Calculated properties

1. Mg2VTaN4 (P2/m): PBEsol magnetic moment per atom 0.00 μB per atom
2. Al2CuAgO4 (P-6m2): PBEsol bulk modulus K 176 GPa
3. C42H24N16Te2 (P-1): r2SCAN+D3(BJ) (remark: doubtful: two programs disagree under rVV10) b lattice parameter 11.43 Å, c 12.79 Å
4. CaPd5AlGa (I4mm): PET-OMat-S (machine-learned potential) min. optical phonon freq. at Γ (imag. as negative) 87.73 cm⁻¹
5. LaPt4NiGa2 (R-3m): PBEsol cell volume per atom 16.9 Å3/atom
6. TiSn4C5 (P3m1): r2SCAN E_f 0.51 eV/atom
7. Ta4Pt5 (I4/mmm), on the lattice of Ta4Co5: PBEsol DOS within ~0.2 eV of EF 0.766 states/eV per atom
8. AgNi2VS4 (P-42m), +1% biaxial strain in the (001) plane: MACE-MPA-0 (machine-learned potential) energy difference ΔE with respect to the unstrained lattice 0.961 meV per atom, mean in-plane stress (negative in compression) 0.735 GPa
9. CsNa2Bi (Fm-3m): TASK calculated direct gap Eg,dir 2.139 eV
10. In2Cu3 (R-3m): mBEEF calculated electronic band gap 0.00 eV
11. CaH2 (P42/mnm): LDA cell volume per atom 14.6 Å3/atom; vs observed: CaH2 (Pnma): volume = 12.23 Å³/atom (293 K, diffraction)
12. HfWN2 (P-6), -1.6% biaxial strain in the (10-10) plane: r2SCAN c 5.733 Å, ρ 14.37 g/cc, average nearest-neighbour interatomic distance 2.079 Å, shortest Hf–X distance (X in the first shell) 2.087 Å, first-shell Hf bond distance (max.) 2.202 Å, perpendicular strain ε⊥ along the (10-10) normal 1.212 %